Simulation summary

Task: estimate the r2SCAN result for MgCN2 (magnesium cyanamide) (I-42d).
Answer: atomic volume 13.8 A^3/atom

Q: What does HSE06 give for Ti2Ag (I4/mmm) (-1.5% uniaxial strain along [001])?
A: The atomic volume is 17.1 A^3/atom.

Q: What does r2SCAN give for BaPdZnAl (R3m)?
A: The atomic volume is 24.9 A^3/atom.

Q: What does PET-OMAD-S (machine-learned potential) give for AuGeAs2 (C2/m) (at 20 GPa) (remark: doubtful: it relaxed to a cell whose proportions differ from the given one's by over 8%)?
A: The atomic volume is 16.3 A^3/atom.

Q: What does r2SCAN give for CsMgH3 (R-3m)?
A: The atomic volume is 16.6 A^3/atom.

Task: estimate the r2SCAN result for RbLiF2 (Cmcm).
Answer: atomic volume 15.2 A^3/atom
In the lab, RbLiF2 (C2/c) shows a volume of 15.92 Å³/atom (diffraction).

Task: estimate the HSE06 result for Hg4Be3Se2Te5 (R3m).
Answer: atomic volume 27.9 A^3/atom

Task: estimate the revTPSS result for Sc2AuIn (P4/mmm) (at 1 GPa).
Answer: atomic volume 20.2 A^3/atom

Q: What does optPBE-vdW give for hexagonal InGaO3 (P63/mmc) (at 3 GPa)?
A: The atomic volume is 11.9 A^3/atom.
When InGaO3 (P63/mmc) at ambient pressure is measured, the volume is 11.42 Å³/atom (diffraction).

Task: estimate the PET-MAD-S 1.6+D3(BJ) (machine-learned potential) result for NO2 (nitrogen dioxide) (Im-3) (at 3 GPa).
Answer: atomic volume 11.0 A^3/atom
Experiment gives NO2 (Im-3) at ambient pressure a volume of 12.94 Å³/atom (100 K, diffraction).

Task: estimate the PBEsol result for CaLaN4 (C2).
Answer: atomic volume 13.5 A^3/atom

Task: estimate the r²SCAN+SOC result for Ti3Ru2Ir (P4/mmm).
Answer: atomic volume 14.5 A^3/atom